First-principles data

- ScAgSSe (R3m): PBEsol on HSE06 bands + spin-orbit coupling 300 K electron mobility averaged over x, y and z 30.64 cm²/(V s), electron mobility (⊥ c, 300 K) 32.94 cm²/(V s), electron mobility (∥ c, 300 K) 26.05 cm²/(V s), directionally averaged hole mobility at 300 K 89.50 cm²/(V s), mobility of holes parallel to the basal plane at T = 300 K 99.55 cm²/(V s), μ_h along c at 300 K 69.41 cm²/(V s)
- YRhPdIn intermetallic (F-43m): DFT (r2SCAN) density 9.205 g cm⁻³, average distance from each atom to its closest neighbor 2.892 Å, cell length a 6.680 Å, average distance from the Rh site to its 8 nearest neighbors 2.892 Å
- VHfS4 (vanadium hafnium sulfide) (P-6m2), on the lattice of WHfS4: rVV10 (remark: without LO-TO splitting) highest-frequency Γ mode without LO–TO splitting 373 cm^-1
- ZrTaNb intermetallic (I4mm): hybrid DFT (HSE06) average volume per atom 19.8 Å3/atom
- In4AlPAs4 (Imm2): hybrid DFT (HSE06) (remark: without LO-TO splitting) highest-frequency Γ mode without LO–TO splitting 357 cm^-1
- Ru (Fmm2): DFT-PBEsol average volume per atom 13.5 Å3/atom [experiment: Ru (P63/mmc): volume = 13.57 Å³/atom (diffraction)]
- ScYO4 (scandium yttrium oxide) (Cm): BLYP average volume per atom 12.3 Å3/atom
- CdHg3SSeTe2 (Amm2): hybrid DFT (HSE06) ΔE_mix vs. Amm2 Hg4SSeTe2 and Amm2 Cd4SSeTe2 -3.532 meV atom⁻¹
- MgAs2O6 (P-31m), -2.4% uniaxial strain along [11-20], other dimensions held: rMGGAC computed VBM–CBM gap 4.91 eV
- Ta5NbC2N4 (Amm2): MACE-MPA-0 (machine-learned potential) (remark: without LO-TO splitting) highest-frequency Γ mode without LO–TO splitting 560 cm^-1
- zinc-blende GaN (F-43m), +3.6% shear strain between [110] and [001]: BEEF-vdW E(ε) − E(0) 7.070 meV atom⁻¹, shear component of the stress tensor 5.279 GPa
- LaRhH6 (lanthanum rhodium hydride) (R-3m): DFT-PBEsol CBM effective mass 0.53 mₑ
- La2RuGaSb (lanthanum ruthenium gallium antimonide) (P4/mmm): MACE-MPA-0 (machine-learned potential) average volume per atom 28.8 Å3/atom
- BaLaCuO4 (I4mm): hybrid DFT (HSE06) (remark: doubtful: it relaxed to a cell whose proportions differ from the given one's by over 8%) DOS within ~0.2 eV of E_F 0.285 states/eV per atom
- SiCl3 (R-3): rVV10 average volume per atom 28.0 Å3/atom
- CsTlCuAgBr3Cl (P1): DFT (r2SCAN) formation energy per atom -1.06 eV/atom
- VGaF6 (vanadium gallium fluoride) (R-3), +0.75% biaxial strain in the (0001) plane: DFT (LDA) (remark: doubtful: it relaxed to a cell whose proportions differ from the given one's by over 8%) minimum optical phonon frequency ω_min at the Γ point (imaginary modes negative) 169.8 cm^-1
- ZrIrCu intermetallic (Cmcm), at 15 GPa: DFT (r2SCAN) DOS within ~0.2 eV of E_F 0.531 states/eV per atom
- ZnCdAl2Ga2O8 (C2/m): EV93 CBM effective mass 0.30 mₑ
- BeZn3SeTe3 (R3m): PET-MAD-S 1.6+D3(BJ) (machine-learned potential) minimum optical phonon frequency ω_min at the Γ point (imaginary modes negative) 39.61 cm^-1
- Be4Se3O (Amm2): DFT (r2SCAN) formation energy per atom -1.11 eV/atom
- GeSnSSe (Cm): hybrid DFT (HSE06) (remark: doubtful: it relaxed to a cell whose proportions differ from the given one's by over 8%) formation energy per atom -0.31 eV/atom
- V4ZnAlN2 (vanadium zinc aluminum nitride) (P-6m2): HSEsol computed VBM–CBM gap 0.00 eV
- Cu3Si (copper silicide) (I4/mmm): vdW-DF-cx average volume per atom 11.5 Å3/atom